First-principles data

SnNi4V4Si3 (P-43m, cubic) was studied in DFT (PBE), where its mass per unit volume equals 6.108 g cm⁻³, its mean distance to the closest neighbouring atom equals 2.375 angstrom, its cell parameter a equals 5.587 angstrom and its mean Ni-site bond distance (CN = 8) equals 2.422 angstrom. TiPtLa2S6 (Fm-3m, cubic) was studied in DFT (PBEsol), where its formation energy per atom equals -1.26 eV per atom. Within MACE-MPA-0 (machine-learned potential), MoN (P63/mmc, hexagonal) (+2% biaxial strain in the (0001) plane) is found to have a lowest q = 0 optical phonon frequency ν_opt (minus sign if imaginary) of 97.72 cm-1. Within r2SCAN meta-GGA, HfZrTi2O8 (I-4) (remark: doubtful: it includes the strain energy of another functional's geometry) is found to have a formation energy per atom of -3.58 eV per atom. Within PBE+D3(BJ), CuAu-ordered GaInSb2 (+1% biaxial strain in the (001) plane) is found to have a total energy per atom referenced to zero strain of 1.191 meV/atom and an average in-plane stress (tensile positive) of 0.607 GPa. Within r2SCAN meta-GGA, beta-GaN (remark: without LO-TO splitting) is found to have a top zone-centre optical mode of 548 cm-1. When it is measured, the highest zone-centre phonon is 552 cm⁻¹. Within DFT (PBEsol), ZnMgSi2N4 (Pc, monoclinic) (+2.4% uniaxial strain along [010]) is found to have a hole effective mass (harmonic mean over directions) of 1.124 m_0, a total energy per atom referenced to zero strain of 4.891 meV/atom and a σ (uniaxial, tension positive) of 6.609 GPa. Within rVV10, trigonal Se (P3121, trigonal) is found to have a mean atomic volume of 26.8 A^3/atom. In experiments on it, the volume is 26.10 Å³/atom (diffraction).